{"compound": "Ni3Zn2Sn", "space_group": "P-3m1", "method": "DFT (PBEsol)", "formation energy from the elements [eV per atom]": -0.2}
{"compound": "GdCuO2", "space_group": "P63/mmc", "method": "HSE06 hybrid DFT", "maximum local spin moment [μ_B]": 6.837}
{"compound": "F30O6Te7", "space_group": "No. 148", "method": "HSE06 hybrid DFT", "computed band gap Eg [eV]": 4.8}
{"compound": "MnCuSi", "space_group": "Cm", "method": "HSE06 hybrid DFT", "remark": "doubtful: it includes the strain energy of another functional's geometry", "formation energy from the elements [eV per atom]": 0.1}
{"compound": "Co4Cu3Ni", "space_group": "No. 166", "system": "at 7.5 GPa", "method": "LDA+SOC", "electronic DOS in a window of about ±0.2 eV centered on the Fermi energy [states/eV per atom]": 1.174, "maximum local spin moment [μ_B]": 1.455, "maximum absolute m_orb over all atomic sites [μ_B]": 0.090}
{"compound": "Hf2InV", "space_group": "No. 123", "method": "DFT (PBEsol)", "remark": "doubtful: two programs disagree under PBEsol", "589 nm extinction coefficient": 2.662}
{"compound": "CoCuSb", "space_group": "No. 216", "method": "DFT-LDA", "formation energy from the elements [eV per atom]": 0.2}
{"compound": "AlFeGa", "space_group": "No. 131", "method": "SevenNet-l3i5 (machine-learned potential)", "remark": "not the ground state", "formation energy from the elements [eV per atom]": -0.3}
{"compound": "Al4Co5NiTi2", "space_group": "No. 139", "system": "+1.5% uniaxial strain along [001]", "method": "HSE06 hybrid DFT", "computed band gap Eg [eV]": 0.0}
{"compound": "CsF5KMoO", "space_group": "No. 44", "system": "+1% biaxial strain in the (010) plane", "method": "SevenNet-l3i5 (machine-learned potential)", "volume per atom [A^3/atom]": 22}
{"compound": "Li2NaO6Rh3", "space_group": "No. 148", "method": "DFT (PBEsol)", "C13 [GPa]": 50.73, "C33 [GPa]": 221.6, "C44 [GPa]": 16.10, "Voigt-Reuss-Hill Poisson ratio ν_VRH": 0.343}
{"compound": "C8H6N2O2Te4", "space_group": "No. 2", "method": "HSE06+D3(BJ)", "electronic DOS in a window of about ±0.4 eV centered on the Fermi energy [states/eV per atom]": 0.064}
{"compound": "BiSe3Sn", "space_group": "No. 148", "system": "+1.6% biaxial strain in the (0001) plane", "method": "r²SCAN+D3(BJ)", "volume per atom [A^3/atom]": 30}
{"compound": "In5Ga2AlN8", "space_group": "P3m1", "system": "+3.38% shear strain between [1-100] and [11-20]", "method": "WC", "computed minimum vertical band gap [eV]": 0.195}
{"compound": "Ag6HfMg3Ti2", "space_group": "No. 65", "system": "-1% uniaxial strain along [100]", "method": "r2SCAN meta-GGA", "electronic DOS in a window of about ±0.4 eV centered on the Fermi energy [states/eV per atom]": 0.562, "spin polarization around the Fermi energy [%]": 19.51, "maximum local spin moment [μ_B]": 1.135, "energy difference ΔE with respect to the unstrained lattice [meV/atom]": 0.343, "σ_uniaxial (tensile > 0) [GPa]": -0.595}
{"compound": "ReTa8", "space_group": "No. 139", "method": "r2SCAN meta-GGA", "C33 [GPa]": 340.6, "C44 [GPa]": 79.09, "Voigt-Reuss-Hill Poisson ratio ν_VRH": 0.332, "polycrystalline longitudinal elastic wave velocity vl [km s⁻¹]": 4.386, "transverse elastic wave velocity in the polycrystal [km s⁻¹]": 2.202, "Debye temperature from elastic constants [K]": 282.7}
{"compound": "CdGa2O4 (cadmium gallate)", "space_group": "No. 111", "method": "HSE06 hybrid DFT", "volume per atom [A^3/atom]": 14}
{"compound": "InPd3", "space_group": "No. 221", "method": "DFT (PBEsol)", "electronic DOS in a window of about ±0.2 eV centered on the Fermi energy [states/eV per atom]": 0.829, "average electron speed at the Fermi level [10⁵ m/s]": 3.512}
{"compound": "Al3CN5Ti3", "space_group": "No. 156", "method": "MACE-MPA-0 (machine-learned potential)", "volume per atom [A^3/atom]": 9}
{"compound": "Sr3NiN2O", "space_group": "P4/mmm", "system": "+1.5% biaxial strain in the (001) plane", "method": "DFT (PBEsol)", "magnetic moment [Bohr magnetons per atom]": 0.0}
{"compound": "PtAuAs2", "space_group": "P-3m1", "method": "rMS-RPBEl", "volume per atom [A^3/atom]": 19}
{"compound": "Pd5TeY", "space_group": "No. 123", "method": "DFT (PBEsol)", "volume per atom [A^3/atom]": 18}
{"compound": "La2NbO8Ta", "space_group": "No. 5", "system": "+1.6% biaxial strain in the (100) plane, other dimensions held", "method": "TASK", "remark": "doubtful", "directionally averaged hole effective mass (harmonic mean) [m0]": 1.812}
{"compound": "BiNbO4", "space_group": "Cmc21", "system": "-1% uniaxial strain along [100]", "method": "PET-OMat-S (machine-learned potential)", "volume per atom [A^3/atom]": 15, "experiment": "unstrained BiNbO4 (P-1): volume 13.55 Å³/atom (diffraction)"}
{"compound": "AlLaSe3", "space_group": "No. 221", "method": "SevenNet-l3i5 (machine-learned potential)", "B0 [GPa]": 77}
{"compound": "MoS4W", "space_group": "No. 187", "method": "rev-vdW-DF2", "computed band gap Eg [eV]": 0.9, "experiment": "MoS4W (alloy, P63/mmc): band gap 1.4 eV (photoluminescence at ambient conditions)"}
{"compound": "Ag2CdSnS2Se2", "space_group": "P1", "method": "PET-MAD-S 1.6 (machine-learned potential)", "arithmetic mean of the Voigt and Reuss shear moduli [GPa]": 8.88, "polycrystalline Young's modulus (Hill) [GPa]": 23.96, "max. Γ phonon freq. (computed cell) [cm⁻¹]": 331.9, "ΔE relative to the Fmm2 configuration [meV/atom]": 83.70, "Voigt-Reuss-Hill Poisson ratio ν_VRH": 0.349, "polycrystalline longitudinal elastic wave velocity vl [km s⁻¹]": 2.703}
{"compound": "AlIn3O", "space_group": "No. 221", "system": "on the lattice of Sc3AlO", "method": "MACE-MPA-0 (machine-learned potential)", "B0 [GPa]": 30}
{"compound": "GaIn3SSe2Te", "space_group": "No. 10", "system": "+2.25% shear strain between [100] and [010]", "method": "optB88-vdW", "computed minimum vertical band gap [eV]": 0.388}
{"compound": "AsCaO6Sb", "space_group": "No. 162", "method": "DFT (PBEsol)", "formation energy from the elements [eV per atom]": -1.8}
{"compound": "Ge3S5Sn2", "space_group": "No. 71", "method": "HSE06 hybrid DFT", "computed band gap Eg [eV]": 0.0}
{"compound": "Sr3MgFe2O9", "space_group": "P-3m1", "system": "-3% biaxial strain in the (0001) plane", "method": "DFT (PBEsol)", "remark": "doubtful", "electron effective mass m* [m0]": 2.08}